Calculated properties

We ran DFT (LDA) on NbRhAl2 [P4/mmm, no. 123] and found that its average volume per atom is 14 Å³ per atom. When ordered Mg0.5Hg0.5O [R-3m, no. 166] (at 8 GPa) is calculated with DFT-r2SCAN, the average volume per atom is 12 Å³ per atom. When cristobalite-type AlPO4 [I-4] (-3% biaxial strain in the (001) plane) is calculated with MS-PBEl, the average volume per atom is 15 Å³ per atom. Experimentally, unstrained AlPO4 (P3221) has a volume of 12.88 Å³/atom (298 K, diffraction). When NaN3 [I4/mcm, no. 140] is calculated with DFT-r2SCAN, the average volume per atom is 12 Å³ per atom. We ran optB88-vdW on InAl3PAs3 [Pmm2] (-1% uniaxial strain along [010]) and found that its average volume per atom is 24 Å³ per atom. When K2TlTaSe4 [I-42m] is calculated with DFT-r2SCAN, the average volume per atom is 32 Å³ per atom. We ran GFN1-xTB (tight binding) on Si2CGe [P3m1, no. 156] (+2.4% biaxial strain in the (0001) plane) and found that its average volume per atom is 17 Å³ per atom. We ran DFT-PBEsol on WTa2Al [P42/mmc, no. 131] and found that its average volume per atom is 16 Å³ per atom. When V2CuC [R-3m, no. 166] is calculated with DFT-r2SCAN, the average volume per atom is 11 Å³ per atom. We ran DFT-r2SCAN on B5N3PAs [Imm2, no. 44] (+1.5% biaxial strain in the (100) plane) and found that its average volume per atom is 9 Å³ per atom. We ran optB88-vdW on W3Mo2Ru [P4/mmm, no. 123] and found that its average volume per atom is 16 Å³ per atom. When ScHfZr3 [Cm, no. 8] is calculated with optB86b-vdW, the average volume per atom is 22 Å³ per atom. When Pt3TeS2Se3 [Cm, no. 8] (-2% uniaxial strain along [010]) is calculated with HSE06+D3(BJ), the average volume per atom is 19 Å³ per atom. When Na2N3I [P4/mbm, no. 127] is calculated with DFT-HSE06, the average volume per atom is 19 Å³ per atom. When NaScIn2Cl6 [R3] is calculated with r2SCAN+SOC, the average volume per atom is 27 Å³ per atom. We ran SCAN on TiIrAl5 [P4/mmm, no. 123] and found that its average volume per atom is 16 Å³ per atom. When δ-Sb2Te (+1.6% uniaxial strain along [1-100]) is calculated with rVV10, the average volume per atom is 34 Å³ per atom. When Mg6LaHf [P4/mmm, no. 123] is calculated with BLYP, the average volume per atom is 25 Å³ per atom. We ran DFT-r2SCAN on LiBiF4 [I41/amd, no. 141] and found that its average volume per atom is 13 Å³ per atom. As measured, LiBiF4 (I41/a) has a volume of 13.25 Å³/atom (diffraction). We ran DFT-PBEsol on NbZrC [P3m1, no. 156] and found that its average volume per atom is 15 Å³ per atom. We ran DFT-PBEsol on AlIn3Ga2As2P4 [C2, no. 5] and found that its average volume per atom is 23 Å³ per atom. We ran DFT (LDA) on zinc-blende CdTe [F-43m] (+0.8% uniaxial strain along [110]) and found that its average volume per atom is 33 Å³ per atom. Experimentally, unstrained CdTe (F-43m) has a volume of 34.01 Å³/atom (diffraction). When MnO [Cmc21, no. 36] (-2% biaxial strain in the (001) plane) is calculated with LDA+U, the average volume per atom is 13 Å³ per atom. In the lab, unstrained MnO (Fm-3m) shows a volume of 10.97 Å³/atom (diffraction). We ran DFT (LDA) on K6O2S [P-31m, no. 162] (at 1.5 GPa) and found that its average volume per atom is 26 Å³ per atom.